[PET-OMat-S (machine-learned potential)] Hf2TiSiO8 (Cmm2): volume = 11.0 Å³ per atom
[GGA-PBE] D022 Al₃Nb (I4/mmm): volume = 16.0 Å³ per atom
[optB88-vdW] MgZnO2 (P3m1), P3m1 order with 50% unlike pairs: volume = 12.2 Å³ per atom
[PET-OMat-S (machine-learned potential)] monoclinic Pb₃SeTe₂ (C2/m): volume = 33.6 Å³ per atom
[SevenNet-0+D3(BJ) (machine-learned potential)] HfZrSi2O8 (C222): volume = 11.6 Å³ per atom
[CHGNet 0.3.0 (machine-learned potential)] triclinic MnNaO₂ (P1̄): volume = 11.3 Å³ per atom; vs measured: MnNaO2 (C2/m): volume = 10.70 Å³/atom (diffraction)
[GGA-PBEsol] rhombohedral ordered InP₀.₆As₀.₄ (R3m), under an applied pressure of 6 GPa: volume = 24.4 Å³ per atom
[SevenNet-l3i5 (machine-learned potential)] LiCrPBr (P3m1), +1.5% biaxial strain in the (0001) plane: volume = 19.2 Å³ per atom
[r²SCAN+D3(BJ)] tetragonal LiSc (P4mm): volume = 21.5 Å³ per atom
[GGA-PBEsol] hexagonal SeV (P6₃/mmc): volume = 16.8 Å³ per atom; vs measured: volume = 16.59 Å³/atom (diffraction)
[MEAM (force field)] MnCoNi2 (Pmm2), -3% biaxial strain in the (001) plane: volume = 11.0 Å³ per atom
[GFN1-xTB (tight binding)] orthorhombic CN₇Ti₈ (Cmmm), (001) in-plane biaxial strain of +1%: volume = 9.4 Å³ per atom
[PBE+D3] wurtzite CdS (P63mc), -2.4% uniaxial strain along [0001]: volume = 25.0 Å³ per atom; vs measured: unstrained CdS (P63mc): volume = 25.12 Å³/atom (diffraction)
[SevenNet-l3i5+D3(BJ) (machine-learned potential)] In5Ga3Te3Se5 (Cm), -2% uniaxial strain along [010]: volume = 29.9 Å³ per atom
[PET-MAD-S 1.6 (machine-learned potential)] orthorhombic Si₂Zr (Fddd): volume = 16.7 Å³ per atom; vs measured: Si2Zr (Cmcm): volume = 16.71 Å³/atom (diffraction)
[GGA-PBE] orthorhombic AlCoMoTi (Pmmm), (010) in-plane biaxial strain of -1.5%: volume = 13.8 Å³ per atom
[GGA-PBE] tetragonal O₆RuSnSr₂ (I4/m) (remark: not the ground state): volume = 13.2 Å³ per atom
[Stillinger-Weber (force field)] triclinic CdHgS₄Zn₂ (P1), ordered, space group P1, 58% unlike pairs: volume = 22.3 Å³ per atom
[GGA-PBEsol] tetragonal CoFeMnPt (P4mm): volume = 12.6 Å³ per atom
[GGA-PBE] orthorhombic CuInNaS₃ (Imm2): volume = 20.3 Å³ per atom
[GGA-PBEsol] trigonal Ge₇Pb (P3m1), under an applied pressure of 3 GPa: volume = 23.7 Å³ per atom
[PBEsol+D3(BJ)] trigonal MgS (P3m1), (0001) in-plane biaxial strain of +2%: volume = 22.9 Å³ per atom; vs measured: unstrained MgS (Fm-3m): volume = 17.61 Å³/atom (diffraction)
[PET-OMat-S (machine-learned potential)] monoclinic Br₃Cs₂Ge₂I₃ (Cm): volume = 43.0 Å³ per atom
[rVV10] trigonal Ga₃In₃N₄Sb₂ (P3m1): volume = 18.8 Å³ per atom